## MnNiPdPt in Pmmm
DFT-PBE results
maximum site-projected spin moment: 3.642 μ_B
isotropically averaged Drude plasma energy: 5.511 eV
bulk resistivity × MFP, directional mean: 8.676 10⁻¹⁶ Ω m²

## InLiMg₆O₈ in P4/mmm, +1.5% biaxial strain in the (110) plane
DFT-PBE results
average electron effective mass: 0.36 m_0

## HfGeO4 in P-421m
DFT-PBE results
average electron effective mass: 0.40 m_0

## LiCl in F-43m
GW (G0W0 from LDA) results
theoretical smallest valence-to-conduction band gap at the same k-point: 8.821 eV
expt.: LiCl (Fm-3m): band gap = 9.5 eV (approximate, exciton absorption not clearly separated, optical absorption)

## CrTaSe4, sheet, +1.6% uniaxial strain along a shortest lattice vector, other dimensions held
optB88-vdW results
average DOS within approximately ±0.2 eV of the Fermi level: 0.355 states/eV per atom
spin polarisation in the vicinity of the Fermi level: 10.57 %
maximum site-projected spin moment: 2.561 μ_B

## MnS in R3̄m, -2.25% biaxial strain in the (0001) plane
DFT-PBE results
ε⊥ (normal to the (0001) plane): 1.914 %

## CoGeTi in P6̄2m
DFT-PBE results
average DOS within approximately ±0.2 eV of the Fermi level: 0.805 states/eV per atom
spin polarisation in the vicinity of the Fermi level: 11.98 %
maximum site-projected spin moment: 0.275 μ_B

## ordered Hg₀.₅Zn₀.₅S₀.₅Se₀.₅ in R3m
DFT-PBEsol results
remark: doubtful: the gap is so narrow that the bands may be inverted
mh* (harmonic average over directions): 0.078 m_0

## ordered TiS₁.₅Se₀.₅ in P3m1
PBE+D3(BJ) results
average DOS within approximately ±0.2 eV of the Fermi level: 0.234 states/eV per atom

## alpha-Cr₂O₃, +1% biaxial strain in the (10-10) plane
DFT-PBEsol results
average electron effective mass: 1.74 m_0

## Zn2NCl in P-4m2
MACE-MPA-0 (machine-learned potential) results
ΔHf: -0.21 eV per atom

## defect chalcopyrite CdGa₂Se₄, -1% biaxial strain in the (001) plane
DFT-PBEsol results
V/N: 25.0 Å^3/atom
expt.: unstrained CdGa2Se4 (I-4): volume = 25.28 Å³/atom (diffraction)

## Cd₂Co₃N₂Ni₃ in Pmmm
DFT (LDA) results
remark: doubtful: it includes the strain energy of another functional's geometry
ΔHf: -0.21 eV per atom

## ordered Si₀.₅Ge₀.₅O₂ in Cmmm
SevenNet-0 (machine-learned potential) results
remark: without LO-TO splitting
maximum zone-center phonon frequency (no LO-TO splitting): 868 cm⁻¹

## ordered Cd₀.₅Zn₀.₅Br₂, freestanding sheet
rSCAN results
theoretical smallest valence-to-conduction band gap at the same k-point: 4.008 eV

## AsGa₇P₆ in R3m
PET-MAD-S 1.6 (machine-learned potential) results
arithmetic mean of the Voigt and Reuss shear moduli: 47.69 GPa
modulus of elasticity (Hill average): 118.2 GPa
C11: 148.2 GPa
C12: 44.16 GPa
C13: 34.59 GPa
C33: 158.4 GPa

## RuAl2Co in Fm-3m
AM05 results
mean Fermi velocity ⟨vF⟩: 4.582 10⁵ m/s

## I₂Sn, freestanding sheet, on the lattice of GeI2
DFT-PBE results
remark: without LO-TO splitting
maximum zone-center phonon frequency (no LO-TO splitting): 160 cm⁻¹

## ordered W₀.₅Mo₀.₅O₃ in P2₁/m
HSE06@PBE results
theoretical E_gap: 2.63 eV

## YLaSi2O7 in C2
HSEsol results
theoretical smallest valence-to-conduction band gap at the same k-point: 6.400 eV

## O₆SnTiY₂ in R32
MACE-MPA-0+D3(BJ) (machine-learned potential) results
remark: without LO-TO splitting
maximum zone-center phonon frequency (no LO-TO splitting): 644 cm⁻¹

## Ag₄Au in R3̄m
PW91 results
V/N: 17.8 Å^3/atom

## Al₂O₆SrZr in I4̄2m, at 5 GPa
DFT-PBEsol results
mh* (harmonic average over directions): 0.965 m_0

## monoclinic O₂Zr, -1.2% uniaxial strain along [100]
rigid-ion Morse (force field) results
V/N: 11.7 Å^3/atom
expt.: unstrained O2Zr (P21/c): volume = 11.70 Å³/atom (diffraction)

## CrLiS₂ in C2/m
PET-OMat-S (machine-learned potential) results
ΔHf: -1.02 eV per atom

## Si₂Ti₃V₂W in Pm
DFT-PBEsol results
ΔHf: -0.20 eV per atom

## Cd₂Zn in I4/mmm
PET-OMAD-S (machine-learned potential) results
C11: 64.89 GPa
C12: 77.88 GPa
C13: 45.13 GPa
C33: 97.09 GPa
C44: -7.14 GPa

## AsNbS₄, freestanding sheet
hybrid DFT (HSE06) results
remark: doubtful: this k-mesh is coarse for a metal
work function: 5.87 eV

## CuZr in Cm, -1.5% biaxial strain in the (010) plane
DFT-PBEsol results
lattice parameter a: 6.339 Å
b-axis length: 8.282 Å
lattice parameter c: 5.222 Å
density ρ: 7.739 g/cm3
average nearest-neighbour interatomic distance: 2.616 Å
shortest center-to-vertex distance in the Zr coordination polyhedron: 2.651 Å
expt.: unstrained CuZr (amorphous, metallic glass): density = 7.33 g/cm³

## ordered Mg₀.₅Cd₀.₂₅Zn₀.₂₅Se in R3̄m
DFT-PBEsol results
C33: 122.7 GPa
C44: 31.70 GPa
Poisson's ratio (Voigt–Reuss–Hill average): 0.300
polycrystalline longitudinal sound velocity: 4.529 km/s
shear sound speed (polycrystalline): 2.421 km/s
Debye characteristic temperature from elastic data: 294.8 K

## CN₃Zr₄ in Cmmm, +1% uniaxial strain along [001]
DFT (LDA) results
V/N: 11.8 Å^3/atom

## GeNiPt₃Si₃ in Pm, at 16 GPa
SevenNet-l3i5 (machine-learned potential) results
V/N: 13.7 Å^3/atom